Comparing methods with experiment: volume

LiFeP2O7 (P21)
- calculated, DFT (PBEsol): 11.84 Å³/atom
- calculated, PBE+U: 12.2 Å³/atom
- calculated, r2SCAN+U: 11.74 Å³/atom
- calculated, CHGNet 0.3.0 (machine-learned potential): 12.3 Å³/atom
- expt.: 11.60 Å³/atom (diffraction)

Ta5N6 (P63/mcm)
- calculated, r2SCAN meta-GGA: 11.03 Å³/atom
- calculated, PET-MAD-S 1.6 (machine-learned potential): 11.08 Å³/atom
- calculated, PET-OMat-S (machine-learned potential): 11.15 Å³/atom
- calculated, DFT (PBEsol): 10.87 Å³/atom
- calculated, MACE-MPA-0 (machine-learned potential): 11.2 Å³/atom
- calculated, DFT (PBE): 11.2 Å³/atom
- calculated, SevenNet-0 (machine-learned potential): 11.24 Å³/atom
- calculated, PET-OMAD-S (machine-learned potential): 10.87 Å³/atom
- expt.: 10.92 Å³/atom (diffraction)

C4H10N8O6Sr (P-1)
- calculated, r2SCAN+rVV10: 9.3 Å³/atom
- expt.: 9.76 Å³/atom (153 K, diffraction)

KHg2 (Imma)
- calculated, r2SCAN meta-GGA: 31.73 Å³/atom
- calculated, DFT (PBEsol): 30.04 Å³/atom
- calculated, SevenNet-0 (machine-learned potential): 34.41 Å³/atom
- calculated, PET-MAD-S 1.6 (machine-learned potential): 31.68 Å³/atom
- calculated, DFT (PBE): 34.44 Å³/atom
- calculated, MACE-MPA-0 (machine-learned potential): 34.47 Å³/atom
- calculated, PET-OMAD-S (machine-learned potential): 29.98 Å³/atom
- expt.: 30.55 Å³/atom (diffraction)

Na2Mn3O7 (P-1)
- calculated, r2SCAN+U: 11.44 Å³/atom
- calculated, r2SCAN meta-GGA: 11.23 Å³/atom
- calculated, PBE+U: 12.04 Å³/atom
- calculated, HSE06 hybrid DFT: 11.36 Å³/atom
- calculated, r2SCAN+rVV10: 11.06 Å³/atom
- expt.: 11.43 Å³/atom (diffraction)

Tm9Fe10Ge10 (Immm)
- calculated, r2SCAN meta-GGA: 17.38 Å³/atom
- expt.: 17.19 Å³/atom (diffraction)

KTa5O13 (Pbcm)
- calculated, r2SCAN meta-GGA: 13.48 Å³/atom
- expt.: 13.38 Å³/atom (diffraction)

C36H22Br3N10 (P-1)
- calculated, HSE06+D3(BJ): 11.97 Å³/atom
- calculated, r2SCAN+D3(BJ): 11.85 Å³/atom
- calculated, MACE-MPA-0+D3(BJ) (machine-learned potential): 12.54 Å³/atom
- expt.: 12.88 Å³/atom (293 K, diffraction)

brianite (Na2CaMg(PO4)2)
- calculated, r2SCAN meta-GGA: 11.26 Å³/atom
- expt.: 11.32 Å³/atom (diffraction)

delta-CsPbI3 (Pnma)
- calculated, DFT-LDA: 40.98 Å³/atom
- calculated, MS2: 46.15 Å³/atom
- calculated, DFT (PBE): 48.47 Å³/atom
- calculated, HSE06 hybrid DFT: 47.1 Å³/atom
- calculated, PBE0: 47.3 Å³/atom
- calculated, r2SCAN meta-GGA: 46.59 Å³/atom
- calculated, revTPSS: 46.88 Å³/atom
- calculated, BEEF-vdW: 50.16 Å³/atom
- expt.: 44.39 Å³/atom (293 K, diffraction)
- expt.: 44.51 Å³/atom (295 K, diffraction)

LiAs (P21/c)
- calculated, DFT (PBEsol): 17.66 Å³/atom
- calculated, WC: 17.84 Å³/atom
- calculated, r2SCAN meta-GGA: 18.09 Å³/atom
- calculated, r2SCAN+rVV10: 17.8 Å³/atom
- calculated, PET-MAD-S 1.6 (machine-learned potential): 18.05 Å³/atom
- calculated, DFT-LDA: 16.92 Å³/atom
- calculated, the RPA on the volume (on r2SCAN's orbitals): 17.89 Å³/atom
- expt.: 18.01 Å³/atom (diffraction)

junitoite (CaZn2Si2O7·H2O)
- calculated, r2SCAN+rVV10: 11.06 Å³/atom
- calculated, r2SCAN meta-GGA: 11.18 Å³/atom
- expt.: 11.27 Å³/atom (293 K, diffraction)